Crystal, Symmetry, lab value, Functional, V/N [A^3/atom]
LaAsSe, Cmce, -, r2SCAN+rVV10, 25.4
UCoAl, P-62m, -, r2SCAN meta-GGA, 16.8
MgZrNi intermetallic, #63, -, r2SCAN meta-GGA, 18.5
Rh3Zn2In, P4/mmm, -, r2SCAN meta-GGA, 14.3
Y2ZnSi3 (yttrium zinc silicide), #44, -, r2SCAN meta-GGA, 19.1
ScHfCoRu, P4mm, -, r2SCAN meta-GGA, 16.2
Ca2NpS4 (calcium neptunium sulfide), #55, -, r2SCAN meta-GGA, 24.4
Cs3Ca2NpS6 (cesium calcium neptunium sulfide), #12, -, r2SCAN+rVV10, 29.1
Cs3TiS3 (cesium titanium sulfide), #14, -, r2SCAN+rVV10, 33.9
CsTlBr3 (cesium thallium bromide), #148, -, r2SCAN+rVV10, 38.3
BaMg2Sn2 intermetallic, #139, -, r2SCAN meta-GGA, 29.6
RbTlFe2Br8, P-1, -, r2SCAN+U+rVV10, 35.8
Zr3IrPt2Al3, P-62m, -, r2SCAN meta-GGA, 17.6
Y2Ru5InSi2 (yttrium ruthenium indium silicide), #127, -, r2SCAN meta-GGA, 16.5
YTaCo4B4 (yttrium tantalum cobalt boride), #123, -, r2SCAN meta-GGA, 10.6
YRu3Si2 (yttrium ruthenium silicide), #191, -, r2SCAN meta-GGA, 16.0
YNbSi (yttrium niobium silicide), #129, -, r2SCAN meta-GGA, 20.9
Ti4Ru5Al, P4/mmm, -, r2SCAN meta-GGA, 14.2
NaBeMnSe3, Cmcm, -, r2SCAN meta-GGA, 20.9
Sc2NiIr5B2, P4/mbm, -, r2SCAN meta-GGA, 13.1
LaScIr, Pnma, -, r2SCAN meta-GGA, 23.6
Sr4Nb3VO12 (strontium niobium vanadium oxide), #229, -, r2SCAN+U, 12.9
SnSbTe4, C2/m, -, r2SCAN+rVV10, 31.2
LiCd2(SeO3)2(OH), #14, volume = 13.23 Å³/atom (diffraction), r2SCAN meta-GGA, 13.2
Ti2Ni5Cu intermetallic, #139, -, r2SCAN meta-GGA, 11.6
BaAg2Te2 (barium silver telluride), #2, -, r2SCAN+rVV10, 30.5
Sc2MgCBi, #123, -, r2SCAN meta-GGA, 18.6
Ca4Pt4Ge3 (calcium platinum germanide), #15, -, r2SCAN meta-GGA, 20.5
Hf3Zr4P8, C2/m, -, r2SCAN meta-GGA, 19.2
Cu5Ag2 intermetallic, #12, -, r2SCAN meta-GGA, 13.2
TiNb2Bi intermetallic, #63, -, r2SCAN meta-GGA, 20.1
MgPdSi (magnesium palladium silicide), #14, -, r2SCAN meta-GGA, 16.4